With r²SCAN, we obtain for Ga6Mn2Sc3 (Pnma) a volume per atom of 17 Å^3/atom. When it is measured, the volume is 16.56 Å³/atom (diffraction).

With HSEsol, we obtain for ordered Cd0.5Zn0.5Te0.75Se0.1875S0.0625 (C2) a calculated fundamental gap including spin–orbit effects of 1.46 eV, a theoretical density of 5.77 g/cm³ and an energy above the convex hull of competing phases of 31 meV per atom.

Calculations on Sr2HoTaO6 (Fm-3m) with r²SCAN (remark: 4f levels left out) yield a calculated energy gap of 4.1 eV.

With HSEsol, we obtain for orthorhombic InS (Pnnm) a net magnetic moment μ of 0.0 μB/atom.

With r2SCAN+rVV10, we obtain for a (112)-oriented surface of ordered Cs0.75Na0.25Te (Immm) a γ_surf of 0.2 J/m2.

With r²SCAN, we obtain for Ta2Hf2C3 (C2/m) an E_f of -0.9 eV per atom.

With r²SCAN, we obtain for CuMnZr8 (P-3m1) an elastic shear modulus of 33 GPa and a modulus of elasticity in tension of 87 GPa.

Calculations on Ni7Ge (Cmmm) with r²SCAN yield a net magnetic moment μ of 0.5 μB/atom.

With r²SCAN, we obtain for Na4SiSe4 (Pnma) a calculated minimum vertical gap between the valence and conduction bands of 2.82 eV and a calculated fundamental gap including spin–orbit effects of 2.81 eV.

With PBEsol, we obtain for a (123)-oriented surface of Ga8Ag3Y3 (Immm) a work function of 4.2 eV.

Calculations on GaHoCaO4 (Pnma) with HSE06 (remark: 4f levels left out) yield a calculated energy gap of 5.3 eV.

With the study of adsorption in BEEF-vdW (on RPBE's structures), we obtain for the (211) surface of A15 Nb3Pt (Pm-3n) a BEEF-vdW ensemble uncertainty in the H adsorption energy of 0.06 eV.

Calculations on a Si atom occupying a Mg lattice site (Si_Mg) in antifluorite dimagnesium carbide with a hydrogen-like model (on r2SCAN's band mass) (remark: a hydrogen-like estimate) yield a DD-RSH-CAM donor ionization energy of 0.02 eV and a depth of the deepest CTL from the closest band edge (DD-RSH-CAM functional) of 0.07 eV.

With r2SCAN+rVV10, we obtain for a (0001)-oriented surface of Al2TaHf3C2 (P3m1) a γ_surf of 2.3 J/m2.

With r²SCAN, we obtain for Y2Cd (P63/mmc) a net magnetic moment μ of 0.0 μB/atom.

With r²SCAN, we obtain for the (001) surface of SrRuB (P4/nmm) a H2O adsorption energy (r2SCAN) of -0.90 eV, a NH3 adsorption energy (r2SCAN) of -0.68 eV and a r2SCAN adsorption energy difference (H2O minus NH3) of -0.219 eV.

Calculations on AlZrHf2N (Cmcm) with r²SCAN yield a volume per atom of 17 Å^3/atom.

With r²SCAN, we obtain for AlPt2NdSi (P4/nmm) a volume per atom of 18 Å^3/atom.

With r²SCAN, we obtain for Ra3Sc2O6 (I4/mmm) a volume per atom of 18 Å^3/atom.

With r2SCAN+rVV10, we obtain for HgLa5Te4 (I4/m) a bulk elastic modulus of 58 GPa.

Calculations on Zr2Sr3O7 (I4/mmm) with r²SCAN yield a theoretical density of 5.16 g/cm³, an energy above the convex hull of competing phases of 37 meV per atom and a cohesive energy (E_coh) of 6.51 eV per atom.

Calculations on Mo2Ca3O7 (Cmc2_1) with r²SCAN yield a calculated minimum vertical gap between the valence and conduction bands of 0.53 eV.

With r²SCAN, we obtain for Ba3GeO4 (Pmn2_1) an E_f of -2.5 eV per atom.

Calculations on a (11-20)-oriented surface of AlBe3Ta2 (P6_3/mmc) with r²SCAN yield a γ_surf of 2.7 J/m2.

With r²SCAN, we obtain for Be8MnSi7As12P4 (P1) a volume per atom of 18 Å^3/atom.

With the study of a defect in HSE06 (with r2SCAN+rVV10's lattice and size correction), we obtain for Tc on As's site in arsenolite (As4O6) (Fd-3m) a depth of the defect donor level from the conduction band edge (HSE06 hybrid functional) of 3.08 eV, an E_A − E_VBM of the defect (HSE06) of 4.67 eV and a HSE06 ionization energy of the deepest defect level, measured from the nearer band edge of 2.34 eV.

Calculations on ScSr2O3 (Immm) with r²SCAN yield a theoretical density of 5.06 g/cm³, an energy above the convex hull of competing phases of 211 meV per atom, a cohesive energy (E_coh) of 5.60 eV per atom and an electronic DOS g(E_F) of 0.27 per eV per atom.

With r2SCAN+rVV10, averaged at 300 K, we obtain for zinc-blende aluminum antimonide a ⟨m_h*⟩ of 0.38 m_e. In experiments on AlSb (F-43m), the hole mass is 0.4 m_e (zincblende, 300 K).

Calculations on Cd3BeSe4 (I-42m) with r²SCAN yield an ε_∞ (r2SCAN) of 6.34.

With r2SCAN+U, we obtain for LiBaNiAs2O8 (P1) (remark: the magnetic order is undecided) a net magnetic moment μ of 0.1 μB/atom.

Calculations on BaCdPF (P4/nmm) with derived from a search for surface states (r2SCAN+rVV10) yield a fraction of the bulk semilocal band gap retained at the surface of 90 %.

With r²SCAN, we obtain for CdCa4O5 (I4/m) a hole polaron level above the VBM of 0.92 eV and an energy gain upon hole self-trapping of 0.327 eV.